| crystal | symmetry | system | method | remark | result | experimental value |
|---|---|---|---|---|---|---|
| Cs<sub>4</sub>VO<sub>4</sub> | C2/c, no. 15 | - | PBE+U | - | a-axis length 7.362 Å; unit-cell edge length b 13.35 Å; c-axis lattice parameter 9.919 Å; lattice parameter β (conventional cell) 107.1 deg | - |
| 3R-WS2 | R3m | -2.25% biaxial strain in the (0001) plane, other dimensions held | r2SCAN+D3(BJ) | - | static dielectric constant κ 10.7 | - |
| CuBeAs | P6<sub>3</sub>/mmc, no. 194 | - | PET-MAD-S 1.6 (machine-learned potential) | - | enthalpy of formation 0.22 eV per atom | - |
| SnWTe8 | P422 | - | PET-OMat-S (machine-learned potential) | - | elastic tensor component C<sub>44</sub> 1.79 GPa | - |
| Cd<sub>3</sub>Zn<sub>2</sub>S<sub>3</sub>Se<sub>2</sub> | Cm, no. 8 | - | PET-MAD-S 1.6 (machine-learned potential) | - | shear modulus (VRH average) 21.20 GPa; Hill Young's modulus E<sub>H</sub> 56.90 GPa; Poisson's ratio (Hill) 0.342; longitudinal sound velocity v<sub>l</sub> (polycrystalline) 4.210 km/s; v<sub>t</sub> (polycrystal) 2.064 km/s; θ<sub>D</sub> from elastic constants 239.0 K | - |
| Cs<sub>2</sub>PbSnBr<sub>2</sub>Cl<sub>4</sub> | I4/mmm, no. 139 | - | r²SCAN | - | a-axis length 7.942 Å; c-axis lattice parameter 11.79 Å; crystal density 3.988 g/cm^3; average nearest-neighbor distance ⟨d<sub>NN</sub>⟩ 3.051 Å | - |
| Ruddlesden–Popper Li<sub>2</sub>SrTa<sub>2</sub>O<sub>7</sub> | I4/mmm, no. 139 | - | GGA-PBE | - | directionally averaged hole effective mass (harmonic mean) 1.593 m₀ | - |
| bismuth chromite (BiCrO<sub>3</sub>) | R32, no. 155 | -3% [0001] uniaxial strain, lateral dimensions fixed | GGA-PBEsol | - | magnetic moment 0.60 Bohr magnetons per atom | unstrained BiCrO3 (C2/c): saturation moment per atom = 0.01 μB (in a saturating field, approximate weak net moment of antiferromagnet, below 120 K) |
| NbMoS<sub>4</sub> | P-6m2, no. 187 | biaxial ε<sub>∥</sub> = +2%, (0001) plane | PBE+D3(BJ) | - | DOS at E<sub>F</sub> 0.461 states/eV per atom; energy relative to the unstrained structure 11.26 meV atom⁻¹; ⟨σ<sub>∥</sub>⟩ (tension positive) 4.845 GPa | - |
| BaVO<sub>3</sub> | Pm-3m, no. 221 | - | GGA-PBE | - | mean density of states in a window of roughly ±0.2 eV centred on E<sub>F</sub> 0.376 states/eV per atom; spin polarization ratio near the Fermi energy 19.51 %; largest local spin magnetic moment μ<sub>spin</sub> 0.352 μ_B | - |
| FePb<sub>2</sub>TaO<sub>6</sub> | Fm-3m, no. 225 | - | HSE03 | not the ground state | largest local spin magnetic moment μ<sub>spin</sub> 4.241 μ_B | FePb2TaO6 (alloy, R3m): ordered moment = 3.08 μB (for Fe, 10 K, neutron powder diffraction) |
| CdHgSSe | P3m1, no. 156 | - | LDA | - | lowest zone-center optical phonon frequency (negative if imaginary) 27.60 cm^-1 | - |
| T1-phase sodium niobate | - | - | HSE06@PBE | - | computed minimum direct band gap 3.643 eV | NaNbO3 (Pbcm): smallest direct gap = 4.45 eV (295 K, spectroscopic ellipsometry) |
| InGa<sub>2</sub>AlO<sub>6</sub> | Cm, no. 8 | under uniaxial strain of -1% in the [001] direction | MACE-MPA-0 (machine-learned potential) | - | average volume per atom 11.4 A^3/atom | - |
| germanium telluride (GeTe) | - | nanosheet, in-plane strain: -1.5%, biaxial | GGA-PBEsol | - | m<sub>e</sub>* 0.07 m₀ | - |
| TiAlCu<sub>2</sub> | P4mm, no. 99 | lattice fixed to that of TiCoCu<sub>2</sub> | GGA-PBEsol | - | computed band gap E<sub>g</sub> 0.00 eV | - |